DFT results

compound  space group  system  functional  remark  volume [A^3/atom]  lab value
rubidium gold sulfide RbAu$_3$S$_2$  #164  -  r²SCAN  -  28.2  -
antiperovskite Sr3NSb  Pm-3m  -3% biaxial strain in the (001) plane  AM05  -  26.1  -
MoP  P-6m2  +1.5% biaxial strain in the (0001) plane  PET-OMAD-S (machine-learned potential)  -  14.3  unstrained MoP (P-6m2): volume 14.35 Å³/atom (diffraction)
intermetallic ScZr$_4$  #87  -  PBEsol  -  22.3  -
triclinic La1 O6 Ru1 Sr2  P-1, #2  -  PBEsol  not the ground state  14.5  -
NbNi  P4/mmm  -  LDA  -  13.6  -
Re4S4TeSe3  R3m  -  MACE-MPA-0 (machine-learned potential)  -  20.0  -
Cd3Hg2S4Se  R3m  -  Stillinger-Weber (force field)  -  25.5  -
silver thallium telluride AgTlTe  #62  +1.6% biaxial strain in the (001) plane  PET-OMat-S (machine-learned potential)  -  29.3  unstrained AgTlTe (Pnma): volume 27.44 Å³/atom (diffraction)
BaAu2P4  Fddd  +1% biaxial strain in the (010) plane  PET-MAD-S 1.6 (machine-learned potential)  -  23.6  unstrained BaAu2P4 (Fddd): volume 22.54 Å³/atom (293 K, diffraction)
Ti2TeSe5  Pm  -  HSE06+D3(BJ)  -  21.0  -
sodium indium zirconium fluoride NaInZrF$_6$  #149  -  LDA+U  doubtful: it relaxed to a cell whose proportions differ from the given one's by over 8%  16.6  -
ordered In$_{0.5}$Al$_{0.5}$N  #156  +1% biaxial strain in the (11-20) plane  r²SCAN  -  13.1  -
ordered In$_{0.6}$Ga$_{0.2}$Al$_{0.2}$P  #8  at 4 GPa  r²SCAN  -  22.4  -
molybdenum rhodium silicide MoRh$_6$Si  #123  -  HSE06  -  13.4  -
cesium ytterbium chloride Cs$_2$YbCl$_4$  #139  +1.5% biaxial strain in the (001) plane  r²SCAN  -  36.6  -